Compound; Symmetry; Case; Method; Remark; Result; measured
TlGeSbBr6; P312, no. 149; -; PET-OMat-S (machine-learned potential); -; softest optical mode frequency at q = 0 (negative if unstable) -33.00 cm⁻¹; -
AgAlSiSe4; I-4; -; PBEsol+SOC; -; m_e* 0.19 m_0; -
Sr2InO3Cl; P4/nmm, no. 129; -; MACE-MPA-0+D3(BJ) (machine-learned potential); -; formation energy per atom -2.53 eV/atom; -
SrCa4CdSe6; C2/m, no. 12; -; r2SCAN+SOC; -; mean atomic volume 26.4 Å3/atom; -
MgCd3S4; R3m, no. 160; -; DFT (r2SCAN); -; "softest optical mode frequency at q = 0 (negative if unstable) 34.44 cm⁻¹; direction-averaged optical dielectric constant 4.985; isotropically averaged refractive index n(λ → ∞) 2.233"; -
IrB2; Pmmn, no. 59; -; DFT-PBEsol; without LO-TO splitting; highest phonon wavenumber at q = 0 (without LO–TO splitting) 746 cm⁻¹; -
Mg2AlBiO6; R3; -; DFT (LDA); -; m_e* 0.40 m_0; -
BaAgGaSn2; I4mm, no. 107; -; r2SCAN+SOC; -; mean atomic volume 26.6 Å3/atom; -
ZrP2O6F2; P-3m1, no. 164; -; AK13; -; "direction-averaged optical dielectric constant 2.610; isotropically averaged refractive index n(λ → ∞) 1.615; birefringence (n_e − n_o) -0.156"; -
Ba2Y2O5; C2/m, no. 12; -4.5% uniaxial strain along [100]; MACE-MPA-0 (machine-learned potential); -; "E_strained − E_unstrained 12.29 meV/atom; σ (uniaxial, tension positive) -4.875 GPa"; -
In4NPSbAs; I-4, no. 82; -; hybrid DFT (HSE06); -; formation energy per atom -0.13 eV/atom; -
scheelite-type YVO4; I4_1/a, no. 88; -; PBEsol+U; -; mean atomic volume 11.6 Å3/atom; YVO4 (I41/amd): volume = 13.28 Å³/atom (diffraction)